Simulation summary

SevenNet-0+D3(BJ) (machine-learned potential) predicts that Ca₄PBiCl₂ [No. 10] has an atomic volume of 27 Å³ per atom. HSE predicts that hcp cobalt (remark: doubtful: it relaxed to a cell whose proportions differ from the given one's by over 8%) has an atomic volume of 12 Å³ per atom. Experiment gives it a volume of 11.08 Å³/atom (diffraction). r2SCAN+SOC predicts that Ti₂ZnGa [No. 123] has an atomic volume of 15 Å³ per atom. LDA gives Al5PSb4 [R3m] an atomic volume of 27 Å³ per atom.